Computed values

Within DFT (r2SCAN), tetragonal In2IrO6 (P4_2/mnm) is found to have a net magnetization of 0.00 μB per atom.
Within DFT (r2SCAN), cubic YH (Fm-3m) is found to have a formation enthalpy of -0.58 eV/atom.
Within DFT (r2SCAN), SrY2ThO6 (P3m1) is found to have a net magnetization of 0.00 μB per atom.
Ta4GeAs3 (P-6m2) was studied in DFT (r2SCAN), where its net magnetization equals 0.00 μB per atom.
Within hybrid DFT (HSE06), tetragonal Si3B2C4S (I-4m2) is found to have a calculated smallest direct gap of 2.60 eV.
rhombohedral TlFeCl6 (R-3) was studied in r2SCAN+U+rVV10, where its net magnetization equals 0.00 μB per atom.
HoTaOs2 (Fm-3m) was studied in DFT (PBE), where its cell volume per atom equals 17.5 Å³ per atom.
monoclinic MnSbO2(OH) (Cc) was studied in r2SCAN+U, where its ρ_calc equals 4.84 g/cm^3 and its ΔE vs. competing phases equals 52 meV/atom.
Within DFT (PBE), orthorhombic NaH2F3 (Cmcm) is found to have a ρ_calc of 1.87 g/cm^3, a ΔE vs. competing phases of 20 meV/atom and a cohesive energy of 3.54 eV/atom.
Within HSE06 (with PBE's spin-orbit coupling added), BiTeI (P3m1) (gap: HSE06, wavelength: 589, thickness: 500) is found to have a calculated difference between the minimum direct and fundamental band gaps including spin–orbit coupling of 0.00 eV.
tetragonal PbF4 (I4_1/a) was studied in r2SCAN+rVV10, where its ρ_calc equals 7.38 g/cm^3, its ΔE vs. competing phases equals 7 meV/atom and its cohesive energy equals 3.43 eV/atom. Experiment gives PbF4 (I4/mmm) a cohesive energy of 3.02 eV per atom (heats of formation). Experiment gives PbF4 (tetragonal, I4/mmm) a density of 6.7 g/cm³ (298 K).
Within r2SCAN+rVV10, orthorhombic Cs2Cd7Te8 (C222) is found to have a cell volume per atom of 35.4 Å³ per atom.
Within DFT (r2SCAN), Cs2TeF6 (R3m) is found to have a formation enthalpy of -2.60 eV/atom.
Within DFT (PBE), Re3Si4As3 (Im-3m) is found to have a net magnetization of 0.00 μB per atom.
orthorhombic NaCrON (I2_12_12_1) was studied in r2SCAN+rVV10, where its cell volume per atom equals 13.0 Å³ per atom.
Within hybrid DFT (HSE06), rhombohedral Rb2NaAu3As2 (R3m) is found to have a calculated smallest direct gap of 1.26 eV.
Within r2SCAN+U, hexagonal Ba3CoO3I2 (P-6m2) is found to have a ρ_calc of 5.25 g/cm^3 and a ΔE vs. competing phases of 14 meV/atom.
tetragonal BaEu2PdO5 (P4/mbm) was studied in DFT (r2SCAN), where its maximum atomic magnetic moment μ_max equals 6.01 Bohr magnetons.
Cs2CuVS4 (Fddd) was studied in r2SCAN+rVV10, where its exothermicity of the O2 uptake reaction equals 4.55 eV per molecule and its first-step gravimetric O2 capacity equals 12.2 %.
Within DFT (r2SCAN), cubic GdN (Fm-3m) is found to have a cell volume per atom of 15.4 Å³ per atom. As measured, it has a volume of 15.62 Å³/atom (diffraction).
KNb4O6 (P4/mmm) was studied in DFT (PBE), where its cell volume per atom equals 13.1 Å³ per atom. Experimentally, it has a volume of 12.86 Å³/atom (diffraction).
Li5GaSe4 (I-42m) was studied in hybrid DFT (HSE06), where its calculated smallest direct gap equals 3.11 eV, its ρ_calc equals 3.45 g/cm^3 and its ΔE vs. competing phases equals 83 meV/atom. In the lab, Li5GaSe4 (monoclinic Li5GaS4-type, P21/m) shows a band gap of 3.2 eV (powder, diffuse reflectance spectroscopy).
orthorhombic HfTe5 (Cmcm) was studied in r2SCAN+rVV10, where its cell volume per atom equals 33.6 Å³ per atom. Measurements on it find a volume of 32.95 Å³/atom (diffraction).
Within DFT (r2SCAN), cubic ScNi4Hg (F-43m) is found to have a ρ_calc of 10.05 g/cm^3, a ΔE vs. competing phases of -46 meV/atom, a cohesive energy of 4.17 eV/atom and a DOS at EF of 0.61 per eV per atom.